Computed values

* Ca₅Zn₂Sb [Fmmm], V_Zn⁰ (site 1 of 2), 32-atom cell: r2SCAN average displacement of first-nearest-neighbor atoms away from the defect site 0.022 Å, largest displacement of a host atom 0.078 Å
* LaIrZn [P-6m2], (11-20) surface, 6.5 Å film: HSEsol (remark: doubtful: it includes the strain energy of another functional's geometry) surface energy 1.29 J/m²
* ThCr2Si2-type LaCo₂P₂ [I4/mmm]: PBEsol a-axis lattice constant 3.727 Å, c 11.07 Å, crystal density 6.885 g/cc, ⟨d_NN⟩ 2.371 Å, minimum nearest-neighbour distance 2.191 Å [lab value: a = 3.815, c = 11.04 Å]
* ordered Sr₂SnSb₁.₅P₀.₅ [Cm]: HSE06 average nearest-neighbor distance for antimony atoms 2.868 Å, average nearest-neighbor distance for phosphorus atoms 2.697 Å
* IrPTe, thin (100)-oriented layer, about 10 Å thick (on the ordered crystal's own axes), with S for the outermost Te: rMGGAC electronic density of states near the Fermi level (within about 0.2 eV) 0.339 states/eV per atom
* Co7Ni [Fm-3m]: LDA electronic density of states near the Fermi level (within about 0.4 eV) 1.277 states/eV per atom, spin polarization near E_F -40.52 %, largest on-site spin moment 1.571 Bohr magnetons
* ordered ZnSe₀.₅S₀.₂₅Te₀.₂₅ [I-42m]: r2SCAN-L directionally averaged hole effective mass (harmonic mean) 0.329 mₑ, enthalpy of mixing ΔH_mix from the I-42m end members Zn₄Se₃Te and Zn₄S₃Te -0.093 meV/atom
* chalcopyrite ZnSnP2 [I-42d], Bi substituting for P, 12.5% Bi: HSE06 calculated largest energy gap near the Fermi level 0.928 eV, calculated highest occupied to lowest unoccupied eigenvalue gap 0.928 eV [lab value: undoped ZnSnP2 (chalcopyrite, I-42d): band gap 1.45 eV]
* MgTi2O4 [I41/amd], Mn substituting for Ti, 1 in 8: PBEsol (remark: doubtful) substitution energy E_sub 2.89 eV
* SrCaYAgSe4 [P2/m]: HSE06 Debye characteristic temperature from elastic data 256.7 K
* Ba5Cr5O14 [P-3m1], Ta substituting for Cr (site 3 of 3), 1 in 5: HSE12 (remark: not the ground state) largest on-site spin moment 2.858 Bohr magnetons
* LiBaP [P63/mmc], (11-20) surface, 6.7 Å film: HSE06 calculated E_g^dir 0.885 eV
* Ca₂Ag [P-62m]: PBEsol arithmetic mean of the Voigt and Reuss shear moduli 13.14 GPa, isotropic Young's modulus in the Voigt–Reuss–Hill (VRH) scheme 34.81 GPa, C11 47.86 GPa, C12 23.32 GPa, C13 28.69 GPa, C33 40.60 GPa
* ordered PbCdS₁.₅Te₀.₅(010) surface [Cm], 4.1 Å film: r2SCAN VBM depth below vacuum 5.48 eV
* InPS2Se2 [P1], Sn substituting for In, 1 in 6: HSE06 calculated largest energy gap near the Fermi level 1.426 eV, calculated highest occupied to lowest unoccupied eigenvalue gap 0.000 eV
* Rb₂CuAgZn₂S₄ [C2/m]: HLE16 electron effective mass m* 0.47 mₑ